When HfMoCN (space group P3m1) is calculated with PBE, the volume is 11 Å³/atom.
We ran PBE on B2 TiRu (space group Pm-3m) and found that its volume is 15 Å³/atom. As measured, it has a volume of 14.47 Å³/atom (diffraction).
When cubic boron monoarsenide (+3% (001) biaxial strain) is calculated with PBE+D4, the volume is 14 Å³/atom. In the lab, unstrained BAs (F-43m) shows a volume of 13.63 Å³/atom (diffraction).
We ran PBE+D3 on InAlN2 (space group P3m1) and found that its volume is 13 Å³/atom.
We ran PBE on hcp Ba (space group P63/mmc) and found that its volume is 64 Å³/atom. In experiments on Ba (Im-3m), the volume is 62.50 Å³/atom (5 K, diffraction).
When zincblende indium monophosphide is calculated with PBEsol, the volume is 25 Å³/atom. In the lab, InP (F-43m) shows a volume of 25.27 Å³/atom (diffraction).
When Na2PdH2 (space group I4/mmm) is calculated with PET-MAD-S 1.6 (machine-learned potential), the volume is 14 Å³/atom.
We ran PBEsol on Sr3CaF8 (space group Pm-3m) and found that its volume is 15 Å³/atom.
We ran PBEsol on rocksalt strontium monoselenide (space group Fm-3m) (under an applied pressure of 2 GPa) and found that its volume is 29 Å³/atom. As measured, SrSe (Fm-3m) at ambient pressure has a volume of 30.23 Å³/atom (diffraction).
We ran r2SCAN on beta-BaCu2S2 and found that its volume is 19 Å³/atom. When BaCu2S2 (Pnma) is measured, the volume is 19.51 Å³/atom (diffraction).
We ran PBEsol on antifluorite dipotassium sulfide (under an applied pressure of 3 GPa) and found that its volume is 29 Å³/atom. In the lab, K2S (Fm-3m) at ambient pressure shows a volume of 33.65 Å³/atom (diffraction).
We ran GFN1-xTB (tight binding) on zinc-blende AlP (space group F-43m) (at 1 GPa) and found that its volume is 21 Å³/atom.
We ran PBEsol on zincblende cadmium(II) selenide (space group F-43m) and found that its volume is 28 Å³/atom. In experiments on CdSe (P63mc), the volume is 28.05 Å³/atom (diffraction).
We ran PBE+D3(BJ) on C (carbon) (space group Fd-3m) (-2% (001) biaxial strain) and found that its volume is 5 Å³/atom. Measurements on unstrained C (Fd-3m) find a volume of 5.67 Å³/atom (323 K, diffraction).
When BaCd2Sb2 (space group P-3m1) is calculated with PET-OMAD-S (machine-learned potential), the volume is 31 Å³/atom.
When zinc-blende AlAs (space group F-43m) (+1.5% biaxial strain in the (110) plane) is calculated with CHGNet 0.3.0 (machine-learned potential), the volume is 24 Å³/atom. As measured, unstrained AlAs (F-43m) has a volume of 22.67 Å³/atom (diffraction).
When NbV (space group Pm-3m) is calculated with BLYP, the volume is 17 Å³/atom.
We ran r²SCAN+D3(BJ) on wurtzite boron nitride (under an applied pressure of 9 GPa) and found that its volume is 6 Å³/atom. Measurements on BN (F-43m) at ambient pressure find a volume of 5.91 Å³/atom (diffraction).
We ran r2SCAN on B2 CoAl (space group Pm-3m) (at 15 GPa) and found that its volume is 11 Å³/atom.
We ran LDA on CaAl2C2 (space group P-3m1) and found that its volume is 13 Å³/atom.
We ran r2SCAN on C15 HfW2 (space group Fd-3m) and found that its volume is 18 Å³/atom. In experiments on it, the volume is 18.23 Å³/atom (diffraction).
When wurtzite zinc monoxide (space group P63mc) (+2.4% (0001) biaxial strain) is calculated with PBEsol, the volume is 12 Å³/atom. As measured, unstrained ZnO (P63mc) has a volume of 11.90 Å³/atom (298 K, diffraction).
We ran Tersoff (force field) on zincblende gallium monoarsenide (space group F-43m) (under an applied pressure of 2 GPa) and found that its volume is 22 Å³/atom. Experimentally, GaAs (F-43m) at ambient pressure has a volume of 22.59 Å³/atom (diffraction).
When AgCu2Al (space group P-6m2) is calculated with PBEsol, the volume is 16 Å³/atom.